MgSiAsP (space group Cc) by r2SCAN+rVV10 => shear modulus G 34 GPa, Young's modulus 89 GPa
Fe5 Ir3 (space group #65) by r²SCAN => shear modulus G 115 GPa, Young's modulus 296 GPa
Ga4 O8 Sn1 (space group #12) by r2SCAN+rVV10 => shear modulus G 73 GPa, Young's modulus 191 GPa
ordered Cd0.8Zn0.2Te (space group #82) by r²SCAN => shear modulus G 16 GPa, Young's modulus 42 GPa
Rb2V3O8 (space group P4bm) by r2SCAN+U => shear modulus G 21 GPa, Young's modulus 55 GPa
delafossite CuScO2 (space group #166) by GGA-PBEsol => shear modulus G 47 GPa, Young's modulus 128 GPa
ordered Hg0.2Cd0.8Te (space group #82) by r2SCAN+rVV10 => shear modulus G 14 GPa, Young's modulus 37 GPa
Ca1 Ga2 Te4 (space group #97) by r²SCAN => shear modulus G 15 GPa, Young's modulus 37 GPa
Ca2CuFeO3Se (space group P4/nmm) by r²SCAN => shear modulus G 51 GPa, Young's modulus 132 GPa
Ca3 Mo2 O7 (space group #9) by r2SCAN+U+rVV10 => shear modulus G 67 GPa, Young's modulus 177 GPa
Fe1 Si1 (space group #221) by r²SCAN => shear modulus G 139 GPa, Young's modulus 355 GPa [measured: Fe1 Si1 (P213): shear modulus 116.5 GPa (ultrasonic interferometry with synchrotron X-rays), Young's modulus 310 GPa]
Ca1 Hf4 N5 (space group #87) by r²SCAN => shear modulus G 175 GPa, Young's modulus 425 GPa